Calculated properties

Task: estimate the PET-OMAD-S (machine-learned potential) result for HgZn2AsI3 [Pm, monoclinic].
Answer: volume per atom 33.4 Å3/atom

Task: estimate the r2SCAN result for Ga2BAlN3As [Pm].
Answer: volume per atom 11.9 Å3/atom

Task: estimate the r2SCAN-L result for Ag2Au [Cmcm].
Answer: volume per atom 17.9 Å3/atom

Q: What does MACE-MPA-0 (machine-learned potential) give for PtRu [Pmma, orthorhombic]?
A: The volume per atom is 14.6 Å3/atom.

Q: What does mBEEF give for NaRhO2 [R3m]?
A: The volume per atom is 11.0 Å3/atom.
Experiment gives NaRhO2 (R-3m) a volume of 10.75 Å³/atom (diffraction).

Task: estimate the N12 result for ScTi2InC [P4/mmm].
Answer: volume per atom 15.7 Å3/atom

Task: estimate the PET-OMAD-S (machine-learned potential) result for ZrSc2N [Immm, orthorhombic].
Answer: volume per atom 17.6 Å3/atom

Q: What does r2SCAN0 give for chalcopyrite CuInSe2 [I-42d] (+0.8% biaxial strain in the (110) plane)?
A: The volume per atom is 24.6 Å3/atom.
When unstrained CuInSe2 (I-42d) is measured, the volume is 24.24 Å³/atom (diffraction).

Q: What does PET-OMat-S (machine-learned potential) give for IrCoYGe2 [I-4m2, tetragonal]?
A: The volume per atom is 17.0 Å3/atom.

Task: estimate the rVV10 result for InPd5As [P4/mmm, tetragonal].
Answer: volume per atom 17.1 Å3/atom

Q: What does PET-OMat-S (machine-learned potential) give for AlTa2C MAX phase?
A: The volume per atom is 14.5 Å3/atom.

Q: What does vdW-DF-C09 give for HgMgS2 [R-3m, rhombohedral] (under 4 GPa)?
A: The volume per atom is 21.9 Å3/atom.

Task: estimate the r2SCAN result for rutile GeO2 [P42/mnm].
Answer: volume per atom 9.3 Å3/atom
When it is measured, the volume is 9.20 Å³/atom (diffraction).

Q: What does rVV10 give for PbIn2GeTe2 [Cm, monoclinic]?
A: The volume per atom is 36.3 Å3/atom.

Task: estimate the r2SCAN result for Ga3Ba2Si [P-6m2, hexagonal].
Answer: volume per atom 27.8 Å3/atom

Q: What does PET-OMAD-S (machine-learned potential) give for Si2CSn [Fmm2, orthorhombic] (under biaxial strain of +1.5% in the (010) plane)?
A: The volume per atom is 18.8 Å3/atom.